First-principles data

formula & space group & system & functional & remark & result & measured \\
\hline
HgCd4S2Te3 & R3m & on the lattice of HgZn4S2Te3 & r2SCAN & doubtful: the gap is so narrow that the bands may be crossed or inverted & computed electronic band gap 0.09 eV & - \\
Cd3Zn5Se4Te4 & R3m & -2.25% uniaxial strain along [0001] & r2SCAN & - & cell length a 4.303 Å; length of lattice vector c 82.78 Å; ρ$_{calc}$ 5.592 g cm⁻³; mean NN distance 2.561 Å; shortest Te nearest-neighbour distance 2.604 Å; longest Te–X distance (X = first-shell neighbor) 2.799 Å & - \\
monoclinic CrOF$_2$ & C2/c & - & r2SCAN & - & net magnetization 0.50 μB/atom & - \\
CdHg2Zn2Se5 & R3m & R3m order with 25% unlike pairs & PET-MAD-S 1.6+D3(BJ) (machine-learned potential) & - & relative energy taking the R3m atomic ordering with 0% unlike-species pairs as zero -0.732 meV atom⁻¹ & - \\
orthorhombic Bi$_2$MoO$_6$ & Aea2 & - & PBEsol & doubtful & electron band mass 1.48 m0 & - \\
UNi2Si2 & P4/nmm & - & r2SCAN & doubtful & mean atomic volume 14.7 A^3/atom & UNi2Si2 (I4/mmm): volume = 15.01 Å³/atom (diffraction) \\
wolframite indium tantalate & P2/c & +2.25% shear strain between [100] and [010] & TPSS & - & computed electronic band gap 3.80 eV & - \\
rhombohedral ZnHfO$_3$ & R$\bar{3}$ & on the lattice of ZnTiO3 & PBEsol & - & Voigt–Reuss–Hill shear modulus 61.70 GPa; E$_{Hill}$ 172.4 GPa; single-crystal elastic constant C11 407.8 GPa; single-crystal elastic constant C12 300.4 GPa; single-crystal elastic constant C13 211.7 GPa & - \\